compound, space group, theory, calculated widest gap in the density of states around EF [eV], calculated highest occupied to lowest unoccupied eigenvalue gap [eV], measured
α-cristobalite GeO2, P41212, PBE0@PBE, 6.133, 6.133, "GeO2 (rutile, P42/mnm): band gap = 4.68 eV (10 K, optical absorption)"
alpha-Zn3P2, P42/nmc, r2SCAN+rVV10, 0.667, 0.667, "band gap = 1.5 eV (300 K, direct)"